First-principles data

According to r2SCAN+rVV10, a two-dimensional structure of 2H-WS₂ (4 layers) has an E_vac − E_VBM of 5.38 eV. Experiment gives WS2 (R3m) an ionisation energy of 5.74 eV (film, 1 layer).